Within MVS, a neutral B vacancy (VB) in Ga2Al3BN6 (R3) (48-atom simulation cell) is found to have a total magnetic moment per cell of 3.001 μB and a max. atomic spin moment ms of 0.495 μB.

A neutral Pt vacancy (site 3 of 3) in Pt3In (C2/m) (32-atom cell) was studied in r²SCAN, where its density of states N(E) averaged over approximately EF ± 0.4 eV equals 0.571 states/eV per atom.

GaAl2AsSb2 (Cm) was studied in HSE, where its shortest nearest-neighbor distance equals 2.467 Å.

ZrWMoN2 (Cc) was studied in PBEsol+DMFT, where its max. long-lived d moment (PM state) equals 0.090 μB, its largest equal-time local magnetic moment of any d shell equals 1.717 μB and its mass enhancement factor equals 1.053.

Ba2Au4GaGe3 (P-4m2) was studied in rev-vdW-DF2, where its density of states N(E) averaged over approximately EF ± 0.4 eV equals 0.469 states/eV per atom.

Within r2SCAN+SOC, the (110) surface of Ca2PdIn (P4/mmm) (5.0 Å thick film) is found to have a density of states N(E) averaged over approximately EF ± 0.2 eV of 0.423 states/eV per atom.

Within HISS, In8GaSi (P1) is found to have a calculated band gap of 0.0 eV.

Ga8N2AsP3Sb2 (C2) was studied in HSE, where its average distance from As to its 4 nearest neighbors equals 2.446 Å and its average distance from P to its 4 nearest neighbors equals 2.381 Å.

Within r2SCAN+D3(BJ), Sb2SeTe2 (P-1) is found to have a calculated Eg^dir of 0.283 eV. In the lab, Sb2SeTe2 (alloy, R-3m) shows a band gap of 0.42 eV (98 K, FTIR).

Within r²SCAN, NdO2 (C2/m) is found to have a max. atomic spin moment ms of 2.899 μB.

Within r²SCAN, the (100) surface of Sr2PtZn (P21/m) (17.3 Å thick film) is found to have a calculated band gap of 0.0 eV.

The (001) surface of NbCoGe (Pnma) (10.6 Å film) was studied in HSE (remark: doubtful: it includes the strain energy of another functional's geometry), where its γ_surf equals 3.1 J m⁻².

Zn substituting for Al (12-fold site) in NpAl4 (C2/c) (1 in 24) was studied in GGA-PBEsol (remark: not the ground state), where its a equals 7.476 Å, its b equals 13.70 Å, its cell length c equals 4.399 Å, its ⟨d⟩ from the doped site to its 12 NNs equals 2.998 Å and its atomic volume change ΔΩ/Ω0 equals -0.083 %.

Co incorporated on the Cu sublattice (CoCu) in MgPd2Cu (C2/m) (1 out of 8) was studied in r²SCAN (remark: doubtful: it relaxed to a cell whose proportions differ from the given one's by over 8%), where its density of states N(E) averaged over approximately EF ± 0.4 eV equals 0.240 states/eV per atom, its spin polarisation in the vicinity of the Fermi level equals -4.08 %, its total magnetic moment per cell equals 2.283 μB and its max. atomic spin moment ms equals 2.139 μB.

Within rev-vdW-DF2, a neutral As vacancy (next to 1 Ga and 3 In) in InGaAs2 (I-42m) (32-atom cell, from the pure elements) (remark: doubtful: it includes the strain energy of another functional's geometry) is found to have a formation energy E_f of 1.8 eV.

Within HLE17, the (110) surface of CaInBr3 (Cmcm) (8.0 Å film) is found to have an ionization potential of 7.3 eV.

A neutral C interstitial in WCrCo2 (P4/mmm) (32-atom cell) was studied in r²SCAN, where its density of states N(E) averaged over approximately EF ± 0.4 eV equals 0.791 states/eV per atom.

Sn incorporated on the Ga sublattice (SnGa) in LiZn2GaSe4 (I-42m) (1 out of 4) was studied in HSE, where its substitutional energy equals 1.9 eV.

The (100) surface of CaAuCuGe2 (I-4m2) (6.3 Å thick film) was studied in LDA, where its density of states N(E) averaged over approximately EF ± 0.2 eV equals 0.404 states/eV per atom.

The (100) surface of Ga2BN2P (Imm2) (4.8 Å thick film) was studied in r2SCAN+rVV10, where its EA equals 4.4 eV.

Within TASK, CsKS (Pnma) (remark: doubtful) is found to have a reciprocal of the direction-averaged inverse hole effective mass of 2.241 m_0.

Within r²SCAN, neutral Ag on the Pd site (AgPd) (6-fold site) in PdAgO2 (C2/m) (24-atom supercell, referenced to the pure elements) is found to have a formation energy E_f of 2.3 eV.

Within PBEsol+DMFT, a neutral Ge vacancy in Fe6GeSi (P4/mmm) (32-atom cell) is found to have a max. long-lived d moment (PM state) of 1.709 μB and a largest equal-time local magnetic moment of any d shell of 2.274 μB.

Within r2SCAN+SOC, the (100) surface of LaY4P5 (Immm) (8.0 Å thick film) is found to have an ionization potential of 3.8 eV.